Computed values

rhombohedral IrCo3GeSi3 [R3], pressurized to 1.5 GPa by DFT (PBEsol) (remark: without LO-TO splitting) -> highest optical phonon frequency at Γ 414 cm^-1
t-hafnium oxide, -3% (001) biaxial strain, out-of-plane dimension fixed by PET-OMAD-S (machine-learned potential) (remark: without LO-TO splitting) -> highest optical phonon frequency at Γ 720 cm^-1; vs observed: unstrained HfO2 (monoclinic, P21/c): highest zone-centre phonon = 774 cm⁻¹ (highest Raman-active mode, Raman spectroscopy)
L12 PdCu3 by CHGNet 0.3.0 (machine-learned potential) (remark: without LO-TO splitting) -> highest optical phonon frequency at Γ 191 cm^-1
tiemannite (mercury selenide), under biaxial strain of -1.2% in the (111) plane by PET-MAD-S 1.6 (machine-learned potential) (remark: without LO-TO splitting) -> highest optical phonon frequency at Γ 115 cm^-1; vs observed: unstrained HgSe (F-43m): highest zone-centre phonon = 133 cm⁻¹ (90 K, Raman scattering)